Calculated properties

r²SCAN predicts that rhombohedral calcium palladium hydride (CaPdH6) in R-3m, no. 166 has an average volume per atom of 9.2 Å3/atom. PBEsol gives trigonal barium strontium niobium oxide (Ba3SrNb2O9) in P-3m1, no. 164 (uniaxial strain ε = +2% along [11-20]) an average volume per atom of 15.6 Å3/atom. Experiment gives unstrained Ba3SrNb2O9 (P63/mmc) a volume of 16.33 Å³/atom (diffraction). SevenNet-0+D3(BJ) (machine-learned potential) gives tetragonal sodium strontium tin sulfide (Na2SrSnS4) in I-42m, no. 121 an average volume per atom of 22.3 Å3/atom. Experiment gives Na2SrSnS4 (R3c) a volume of 24.32 Å³/atom (296 K, diffraction). LDA gives chalcopyrite cadmium tin arsenide (uniaxial strain ε = +3% along [110]) an average volume per atom of 27.5 Å3/atom. PET-OMat-S (machine-learned potential) gives hexagonal yttrium tantalum boride (YTaB4) in P6/mmm, no. 191 an average volume per atom of 10.4 Å3/atom. PBEsol gives tetragonal platinum silicide (PtSi) in P4/nmm, no. 129 an average volume per atom of 14.3 Å3/atom. In experiments on PtSi (Pnma), the volume is 14.79 Å³/atom (diffraction). PBEsol predicts that LiZn2GaS4 in I-42m (at 15 GPa) has an average volume per atom of 16.4 Å3/atom. HSE06 gives monoclinic ordered ScSe0.5Te0.5 in C2/m, no. 12 an average volume per atom of 22.5 Å3/atom.